Simulation summary

CaMg2Sb2 (P-3m1) was studied in PET-OMat-S (machine-learned potential), where its volume equals 29 Å³ per atom. Experiment gives it a volume of 28.51 Å³/atom (diffraction).